Simulation summary

In$_{2}$PbP$_{2}$ (Cmcm, no. 63) by DFT (PBE) → atomic volume 26 Å³ per atom
InAlSe2 (Cm), +1% uniaxial strain along [100] by PBE0@PBE → calculated E$_{g}$^dir 2.347 eV
wurtzite cadmium telluride (P6$_{3}$mc, no. 186) by DFT (PBEsol) (remark: without LO-TO splitting) → highest optical phonon frequency at Γ 145 cm^-1; vs lab value: CdTe (F-43m): highest zone-centre phonon 141 cm⁻¹ (Raman scattering)
Al$_{3}$N$_{2}$Sb (P3m1, no. 156) by DFT (PBE) (remark: doubtful) → intraband plasma frequency ω$_{p}$ (E ∥ c) 0.912 eV, bulk resistivity × MFP, c direction 150.1 10⁻¹⁶ Ω m²
Mn$_{4}$Co$_{4}$CN (P4/mmm, no. 123), at 1.5 GPa by HSE03 → calculated band gap E$_{g}$ 0.0 eV
WO3 (Pm-3m), +1.6% biaxial strain in the (110) plane by r2SCAN meta-GGA → atomic volume 14 Å³ per atom; vs lab value: unstrained WO3 (P21/c): volume 13.24 Å³/atom (diffraction)
LaRu$_{2}$Cd$_{2}$B (P4/mmm, no. 123) by PET-MAD-S 1.6 (machine-learned potential) → K$_{0}$ 128 GPa
ordered Hf$_{0.8}$Zr$_{0.2}$N (R$\bar{3}$m, no. 166), at 15 GPa by DFT (PBEsol) → volumetric strain -4.622 %
MoCo$_{2}$Ni (Pmm2, no. 25) by RPBE → electronic density of states near the Fermi level (within about 0.2 eV) 1.189 states/eV per atom, average Fermi velocity 2.392 10⁵ m/s, spin polarisation of the electronic states near the Fermi level -21.47 %, largest single-site spin moment (m$_{max}$) 1.385 Bohr magnetons
ordered Mg$_{0.5}$Zn$_{0.5}$O (R3m, no. 160), +1.2% biaxial strain in the (0001) plane by r2SCAN meta-GGA → lattice parameter a 3.266 Å, c-axis length 15.57 Å, density ρ 4.213 g cm⁻³, average nearest-neighbour interatomic distance 1.975 Å, shortest Zn–X distance (X in the first shell) 1.974 Å, maximum first-shell bond length around zinc 1.994 Å
Cu$_{2}$Cd$_{3}$P$_{10}$ (R3m, no. 160), -0.5% uniaxial strain along [1-100] by WC (remark: doubtful) → conduction-band effective mass 0.23 m_0
Ti$_{2}$CuAl (Pmmm, no. 47) by DFT (PBEsol) → atomic volume 15 Å³ per atom
Li3Bi (P63/mmc), +0.8% uniaxial strain along [11-20] by DFT (PBEsol) → atomic volume 21 Å³ per atom
SrLa (R-3m) by PET-MAD-S 1.6 (machine-learned potential) → E$_{f}$ 0.1 eV/atom
Ag$_{2}$CuSn (Pm, no. 6) by PET-MAD-S 1.6 (machine-learned potential) → lowest zone-centre optic mode frequency (negative when imaginary) 51.91 cm^-1
Ta$_{3}$Mo$_{4}$ (C2/m, no. 12) by DFT (PBE) → atomic volume 17 Å³ per atom
LaCuOSe (P4/nmm), +2% uniaxial strain along [100] by DFT (PBEsol) (remark: without LO-TO splitting) → highest optical phonon frequency at Γ 429 cm^-1
MoTiS$_{4}$ (P$\bar{3}$m1, no. 164), +3% biaxial strain in the (0001) plane by DFT-LDA → calculated band gap E$_{g}$ 0.0 eV
CdSn$_{2}$ZnO$_{4}$ (P4mm, no. 99), at 6 GPa by HSE06@PBE → calculated E$_{g}$^dir 1.478 eV
Fe$_{2}$Co$_{3}$Pt$_{3}$ (P$\bar{4}$m2, no. 115) by EAM (force field) → K$_{0}$ 203 GPa
Rh2Cu (I4/mcm), +1.5% biaxial strain in the (100) plane by r2SCAN meta-GGA → net magnetization 0.8 Bohr magnetons per atom
LaYAl$_{2}$O$_{6}$ (Imm2, no. 44) by HSE06 hybrid DFT → calculated E$_{g}$^dir 5.773 eV
Cd$_{3}$Hg$_{3}$Zn$_{2}$Se$_{8}$ (Cmm2, no. 35) by r2SCAN meta-GGA → calculated band gap E$_{g}$ 0.5 eV
ordered TiS$_{1.5}$Se$_{0.5}$ (P3m1, no. 156), on the lattice of Sn2S3Se by vdW-DF-cx → calculated band gap E$_{g}$ 0.2 eV